{"formula": "AlGa4PAs4", "sg": "No. 160", "case": "under biaxial strain of +2% in the (0001) plane, other dimensions fixed", "xc": "DFT (PBEsol)", "average nearest-neighbor distance [Å]": 2.448, "shortest center-to-vertex distance in the P coordination polyhedron [Å]": 2.373, "first-shell P bond distance (max.) [Å]": 2.449}
{"formula": "HfTiCrN3", "sg": "No. 156", "case": "(0001) in-plane biaxial strain of -1%", "xc": "DFT (PBEsol)", "electronic DOS in a window of about ±0.2 eV centered on the Fermi energy [states/eV per atom]": 0.382, "DOS spin polarization near EF [%]": 5.92, "highest spin moment of any atom [μB]": 2.495}
{"formula": "InB2N3", "sg": "No. 156", "xc": "HSEsol", "computed band-gap energy [eV]": 0.63}
{"formula": "SnHf2GeO8", "sg": "No. 65", "case": "(010) in-plane biaxial strain of -0.75%", "xc": "DFT (r2SCAN)", "computed band-gap energy [eV]": 2.79}
{"formula": "antiperovskite Co3MgC", "xc": "DFT (PBE)", "magnetic moment [μ_B/atom]": 0.21}
{"formula": "Al2PtRh", "sg": "No. 123", "case": "(001) in-plane biaxial strain of -2.25%", "xc": "PET-MAD-S 1.6 (machine-learned potential)", "remark": "without LO-TO splitting", "highest Γ-point phonon frequency [1/cm]": 385}
{"formula": "CdPbSe2", "sg": "No. 160", "xc": "HSE06@PBE", "computed band-gap energy [eV]": 1.66}
{"formula": "CoMnSr2O6", "sg": "No. 123", "xc": "DFT (PBEsol)", "electronic DOS in a window of about ±0.2 eV centered on the Fermi energy [states/eV per atom]": 0.591, "DOS spin polarization near EF [%]": 13.52, "highest spin moment of any atom [μB]": 2.435}
{"formula": "NbTaLiNaO6", "sg": "No. 146", "case": "uniaxial [1-100] strain of +1%", "xc": "DFT (PBE)", "V/N [A^3/atom]": 11.7}
{"formula": "Hf2S2SeTe", "sg": "No. 156", "case": "lattice parameters set to Mo2S2SeTe values", "xc": "PBE+D3(BJ)", "electronic DOS in a window of about ±0.2 eV centered on the Fermi energy [states/eV per atom]": 0.583}
{"formula": "T1-phase sodium metaniobate", "case": "(001) in-plane biaxial strain of -3%", "xc": "DFT (PBEsol)", "CBM effective mass [m₀]": 0.43}
{"formula": "kesterite-type copper zinc tin sulphide", "case": "(001) in-plane biaxial strain of -1.6%", "xc": "MACE-MPA-0 (machine-learned potential)", "V/N [A^3/atom]": 20.2, "experimental value": "unstrained Cu2ZnSnS4 (I-4): volume 20.02 Å³/atom (293 K, diffraction)"}
{"formula": "AgBiSSe", "sg": "P21/m", "xc": "DFT (PBEsol)", "V/N [A^3/atom]": 22.5}
{"formula": "FeB-type TiSi", "sg": "Pnma", "case": "+1% uniaxial strain along [001]", "xc": "DFT (PBE)", "electronic DOS in a window of about ±0.2 eV centered on the Fermi energy [states/eV per atom]": 0.322, "strain energy [meV per atom]": 1.279, "tension-positive uniaxial stress [GPa]": 2.650}
{"formula": "Ga3InSe3S", "sg": "No. 156", "case": "(0001) in-plane biaxial strain of -2%", "xc": "DFT (PBEsol)", "CBM effective mass [m₀]": 0.13}
{"formula": "CuPt-ordered GaAlAs2", "sg": "R3m", "case": "-0.75% uniaxial strain along [0001]", "xc": "DFT (r2SCAN)", "CBM effective mass [m₀]": 0.09}
{"formula": "AlGaInN3", "sg": "No. 8", "xc": "PET-OMat-S (machine-learned potential)", "V/N [A^3/atom]": 12.7}
{"formula": "Al4B3P7", "sg": "Cm", "case": "+1% biaxial strain in the (001) plane, other dimensions held", "xc": "DFT (r2SCAN)", "computed band-gap energy [eV]": 1.20}
{"formula": "B2 titanium nickelide", "sg": "No. 221", "case": "under an applied pressure of 9 GPa", "xc": "PET-MAD-S 1.6 (machine-learned potential)", "remark": "without LO-TO splitting", "highest Γ-point phonon frequency [1/cm]": 233}
{"formula": "In4AuSb5", "sg": "R3m", "case": "on the lattice of In4GaSb5", "xc": "vdW-DF", "electronic DOS in a window of about ±0.2 eV centered on the Fermi energy [states/eV per atom]": 0.484}
{"formula": "AlRu2Ta", "sg": "No. 123", "case": "uniaxial [100] strain of -0.75%", "xc": "PET-OMAD-S (machine-learned potential)", "V/N [A^3/atom]": 14.3}
{"formula": "GaInSSe", "sg": "No. 164", "xc": "DFT (r2SCAN)", "computed band-gap energy [eV]": 1.03}
{"formula": "manganese monoarsenide", "sg": "No. 194", "xc": "DFT-LDA", "magnetic moment [μ_B/atom]": 0.97, "experimental value": "saturation moment per atom 1.7 μB (NiAs type, 0 K)"}
{"formula": "lithium indate", "sg": "No. 194", "xc": "revPBE+SOC", "computed band-gap energy [eV]": 2.17, "experimental value": "LiInO2 (tetragonal, I41/amd): band gap 4.0 eV (powder, UV-vis diffuse reflectance)"}
{"formula": "Zr3HfBa4O12", "sg": "No. 229", "case": "(001) in-plane biaxial strain of +1%", "xc": "DFT-LDA", "CBM effective mass [m₀]": 0.47}
{"formula": "Sc2YN3", "sg": "No. 164", "case": "under biaxial strain of -2.4% in the (0001) plane, other dimensions fixed", "xc": "DFT (PBE)", "strain energy [meV per atom]": 22.31, "average in-plane stress (tensile positive) [GPa]": -12.18}
{"formula": "SnSi3O8", "sg": "No. 5", "case": "uniaxial [001] strain of +1%", "xc": "DFT-LDA", "CBM effective mass [m₀]": 0.68}
{"formula": "HfZr2TiO8", "sg": "C222", "case": "-3% biaxial strain in the (001) plane, other dimensions held", "xc": "DFT (PBEsol)", "CBM effective mass [m₀]": 0.72}
{"formula": "InBSb2", "sg": "P3m1", "case": "at 6 GPa", "xc": "r2SCAN+SOC", "electronic DOS in a window of about ±0.2 eV centered on the Fermi energy [states/eV per atom]": 0.424, "average vF [10⁵ m/s]": 8.025}
{"formula": "AlGaNP", "sg": "No. 156", "case": "under an applied pressure of 6 GPa", "xc": "DFT (PBEsol)", "lattice parameter a [Å]": 3.445, "c [Å]": 11.49, "D_calc [g/cm^3]": 3.986, "average nearest-neighbor distance [Å]": 2.043, "shortest center-to-vertex distance in the Al coordination polyhedron [Å]": 1.872, "first-shell Al bond distance (max.) [Å]": 2.298}
{"formula": "MgCdSSe", "sg": "No. 25", "xc": "DFT (r2SCAN)", "D_calc [g/cm^3]": 4.003, "average nearest-neighbor distance [Å]": 2.515, "lattice parameter a [Å]": 4.175, "b-axis length [Å]": 4.194, "c [Å]": 5.869, "average nearest-neighbor distance at the 4-coordinate Mg site [Å]": 2.515}
{"formula": "Ge5Si9", "sg": "No. 160", "xc": "PET-OMAD-S (machine-learned potential)", "formation energy per atom [eV atom⁻¹]": 0.01}